DFT results

formula	space group	case	theory	result	experiment
LuTaO4	P2/c	-	DFT-PBE	a-axis lattice constant 4.982 Å; b-axis lattice constant 5.736 Å; lattice parameter c 5.222 Å; density 9.360 g/cm^3; average distance from each atom to its closest neighbor 1.972 Å; lattice angle β of the conventional cell 93.19 degrees	a = 5.237, b = 5.424, c = 5.058 Å (M'-type fergusonite, P2/a, ceramic, P2/a setting, powder XRD, on the paper's own axes); LuTaO4 (phase not stated): density 9.75 g/cm³
TaNbP2	Pc	-	DFT-PBEsol	a-axis lattice constant 4.690 Å; b-axis lattice constant 4.690 Å; lattice parameter c 6.113 Å; lattice angle β of the conventional cell 112.6 degrees	-
YScN2	C2/m	-	DFT-PBE	a-axis lattice constant 11.06 Å; b-axis lattice constant 3.339 Å; lattice parameter c 5.799 Å; density 5.098 g/cm^3; average distance from each atom to its closest neighbor 2.304 Å; lattice angle β of the conventional cell 100.1 degrees	-
HfSe2	P-3m1	As dopant on a Se site, under -1% of biaxial strain in the (0001) plane, 1 in 18	PBE+D3(BJ)	a-axis lattice constant 3.678 Å; lattice parameter c 6.098 Å; average distance from the dopant site to its 3 nearest neighbors 2.642 Å; relative change in volume per atom -0.954 %	-
WHfS2Se2	P3m1	-	rev-vdW-DF2	a-axis lattice constant 3.403 Å; lattice parameter c 12.62 Å	-
SrMg2Sb2	P-3m1	Ag dopant on a Mg site, 1 in 12	DFT (r2SCAN)	a-axis lattice constant 4.710 Å; lattice parameter c 7.864 Å; average distance from the dopant site to its 4 nearest neighbors 2.893 Å; relative change in volume per atom -0.639 %	-
SnSi2Ge3	P3m1	Ga dopant on a Sn site, 1 in 4	DFT-PBE	a-axis lattice constant 4.055 Å; lattice parameter c 10.11 Å; average distance from the dopant site to its 4 nearest neighbors 2.467 Å; relative change in volume per atom -2.276 %	-
zincblende CdTe	F-43m	-	DFT-PBE	a-axis lattice constant 6.619 Å; density 5.497 g/cm^3; average distance from each atom to its closest neighbor 2.866 Å; shortest nearest-neighbor distance 2.866 Å	a = 6.482 Å (zincblende, 298 K), density 5.86 g/cm³ (300 K)
ZrSi2	Fddd	-	DFT-PBE	a-axis lattice constant 5.109 Å; b-axis lattice constant 8.678 Å; lattice parameter c 9.006 Å	-
La2Ti2SiO9	C2/m	Sc substituting for La (7-fold site), 1 in 4	DFT (r2SCAN)	a-axis lattice constant 16.59 Å; b-axis lattice constant 5.751 Å; lattice parameter c 7.602 Å; relative change in volume per atom -1.307 %	-
GeSb2S4	R3m	Ga dopant on a Ge site, 1 in 4	rev-vdW-DF2	a-axis lattice constant 3.880 Å; lattice parameter c 37.91 Å; average distance from the dopant site to its 3 nearest neighbors 2.262 Å; relative change in volume per atom 1.530 %	-
CaPd3O4	Pm-3n	H dopant on an O site, 1 in 16	DFT-PBEsol	a-axis lattice constant 5.716 Å; average distance from the dopant site to its 3 nearest neighbors 1.843 Å; relative change in volume per atom -0.685 %	-
Ba2SrZr3O9	P-3m1	-	DFT-PBE	a-axis lattice constant 5.964 Å; lattice parameter c 7.299 Å; density 5.761 g/cm^3; average distance from each atom to its closest neighbor 2.279 Å; average distance between Zr and its 6 nearest neighbours 2.108 Å	-
BiSbSeTe2	Cm	-	DFT (r2SCAN)	a-axis lattice constant 21.36 Å; b-axis lattice constant 4.278 Å; lattice parameter c 7.426 Å; density 6.567 g/cm^3; average distance from each atom to its closest neighbor 2.915 Å; lattice angle β of the conventional cell 97.59 degrees	-
MgZnO2	Pmma	Mn dopant on a Zn site, 1 in 8	PBE+D3(BJ)	a-axis lattice constant 4.317 Å; b-axis lattice constant 3.500 Å; lattice parameter c 6.022 Å; average distance from the dopant site to its 5 nearest neighbors 2.101 Å; relative change in volume per atom 0.611 %	-
Ti3SnS8	P-3m1	-	PBE+D3(BJ)	a-axis lattice constant 6.942 Å; lattice parameter c 5.544 Å; density 3.723 g/cm^3; average distance from each atom to its closest neighbor 2.441 Å; average layer-to-layer distance 5.544 Å	-